DFT results

tetragonal perovskite PbTiO₃ (under 8 GPa) was studied in GGA-PBE, where its volume equals 12.2 Å³ per atom. Measurements on PbTiO3 (P4mm) at ambient pressure find a volume of 12.62 Å³/atom (298 K, diffraction). Within GGA-PBEsol, CsCl-type RuAl (-0.5% equibiaxial strain in (111)) is found to have a volume of 13.1 Å³ per atom. In experiments on unstrained RuAl (Pm-3m), the volume is 13.39 Å³/atom (diffraction). Within GGA-PBE, monoclinic PtNi₄CuAl₆ (#6) ([010] axis strained uniaxially by +1%) is found to have a volume of 12.8 Å³ per atom. AgS (Pnma) was studied in GGA-PBE, where its volume equals 21.9 Å³ per atom. Within SevenNet-0 (machine-learned potential), Nb₄C₃Si MAX phase ([0001] axis strained uniaxially by -3%) is found to have a volume of 12.7 Å³ per atom. rhombohedral ZnSiN₂ (#160) ([11-20] axis strained uniaxially by -0.75%) was studied in PET-OMAD-S (machine-learned potential), where its volume equals 10.4 Å³ per atom. orthorhombic As (#64) (under 1 GPa) was studied in PBE+D3(BJ), where its volume equals 21.1 Å³ per atom. Measurements on As (Cmce) at ambient pressure find a volume of 22.43 Å³/atom (diffraction). NaCl-type YSe was studied in MACE-MPA-0 (machine-learned potential), where its volume equals 24.1 Å³ per atom. In experiments on it, the volume is 23.76 Å³/atom (diffraction). Within Stillinger-Weber (force field), trigonal Cd₂SSe (#156) (P3m1 ordering, 12% unlike pairs) is found to have a volume of 26.2 Å³ per atom. cubic Li₃Ga (#225) was studied in DFT-LDA, where its volume equals 14.9 Å³ per atom. hexagonal HfRhGe (#189) was studied in GGA-PBE, where its volume equals 16.7 Å³ per atom. trigonal WMoAl₁₀ (#149) (under 12 GPa) was studied in DFT-LDA, where its volume equals 13.8 Å³ per atom. Within DFT-LDA, 4Hb-TaSe₂ (#194) is found to have a volume of 20.4 Å³ per atom. Experiment gives it a volume of 21.75 Å³/atom (diffraction). Within SCAN, InN is found to have a volume of 15.6 Å³ per atom. Experimentally, it has a volume of 15.39 Å³/atom (diffraction). tetragonal CaF₂ (#136) was studied in PBE+D4, where its volume equals 16.5 Å³ per atom. Measurements on CaF2 (Fm-3m) find a volume of 13.58 Å³/atom (diffraction). Within PBE+D3(BJ), Ag2Sn3 (P-3m1) is found to have a volume of 24.6 Å³ per atom.